First-principles data

[r2SCAN+rVV10] barium fluosilicate (BaSiF6) [R-3]: shear elastic modulus = 31.7 GPa, modulus of elasticity in tension = 79.5 GPa
[r2SCAN meta-GGA] Li4PdHg2Cd [R-3m]: shear elastic modulus = 15 GPa, modulus of elasticity in tension = 41 GPa
[r2SCAN meta-GGA] ErRu3C [Pm-3m]: shear elastic modulus = 142 GPa, modulus of elasticity in tension = 355 GPa
[r2SCAN meta-GGA] LiAlSiS4 [I-4]: shear elastic modulus = 20.4 GPa, modulus of elasticity in tension = 51.9 GPa
[r2SCAN+rVV10] potassium iododichloride (KICl2) [Pbca]: shear elastic modulus = 5.4 GPa, modulus of elasticity in tension = 14.3 GPa
[r2SCAN meta-GGA] SrLaNi4P4 [Cmmm]: shear elastic modulus = 45 GPa, modulus of elasticity in tension = 116 GPa
[r2SCAN meta-GGA] Li4ZnP2 [R-3m]: shear elastic modulus = 44 GPa, modulus of elasticity in tension = 104 GPa
[r2SCAN meta-GGA] norsethite barium magnesium carbonate [R-3c]: shear elastic modulus = 29 GPa, modulus of elasticity in tension = 76 GPa
[r2SCAN meta-GGA] Ce2ON2 [P-3m1]: shear elastic modulus = 56 GPa, modulus of elasticity in tension = 148 GPa
[r2SCAN meta-GGA] ordered Cs0.5Rb0.5N3 [P4/nbm]: shear elastic modulus = 8 GPa, modulus of elasticity in tension = 22 GPa
[r2SCAN meta-GGA] CaPdGa [Pnma]: shear elastic modulus = 18 GPa, modulus of elasticity in tension = 49 GPa
[r2SCAN meta-GGA] CaSn [Cmcm]: shear elastic modulus = 26 GPa, modulus of elasticity in tension = 64 GPa
[r2SCAN meta-GGA] Mg5InGa [P4/mmm]: shear elastic modulus = 27 GPa, modulus of elasticity in tension = 68 GPa
[r2SCAN meta-GGA] hexagonal InGaO3 [P63/mmc]: shear elastic modulus = 83 GPa, modulus of elasticity in tension = 218 GPa
[r2SCAN meta-GGA] ordered Zr0.5Ti0.5O2 [Pca2_1]: shear elastic modulus = 78 GPa, modulus of elasticity in tension = 205 GPa; vs measured: Zr0.5Ti0.5O2 (alloy, Pbcn): Young's modulus = 161 GPa (impulse excitation on ceramics of several porosities)
[r2SCAN meta-GGA] SrPtO3 [Cmcm]: shear elastic modulus = 77.1 GPa, modulus of elasticity in tension = 200 GPa
[r2SCAN meta-GGA] Rh2O3(II)-type diindium trioxide: shear elastic modulus = 75 GPa, modulus of elasticity in tension = 198 GPa; vs measured: In2O3 (phase not stated): Young's modulus = 160.03 GPa (film, 298 K, crystallised by plasma bombardment at -800 V bias, on glass, 30 nm indentation depth, nanoindentation)
[r2SCAN+rVV10] ordered NaIn0.5Ga0.5S2 [I-4]: shear elastic modulus = 9.5 GPa, modulus of elasticity in tension = 26.1 GPa
[r2SCAN meta-GGA] Sm2VO4(PO4) [Pc]: shear elastic modulus = 56 GPa, modulus of elasticity in tension = 145 GPa
[r2SCAN meta-GGA] Na3H(OH)2 [Cm]: shear elastic modulus = 20.8 GPa, modulus of elasticity in tension = 51.5 GPa
[r2SCAN+rVV10] alpha-lead(II) orthovanadate: shear elastic modulus = 26.1 GPa, modulus of elasticity in tension = 66.7 GPa
[r2SCAN meta-GGA] Zr2Tc [I4/mmm]: shear elastic modulus = 54.9 GPa, modulus of elasticity in tension = 144 GPa
[r2SCAN+rVV10] rhombohedral cesium tribromogermanate [R3m]: shear elastic modulus = 9.8 GPa, modulus of elasticity in tension = 23.9 GPa
[r2SCAN+rVV10] RbAsSe2 [Cc]: shear elastic modulus = 6.7 GPa, modulus of elasticity in tension = 17.5 GPa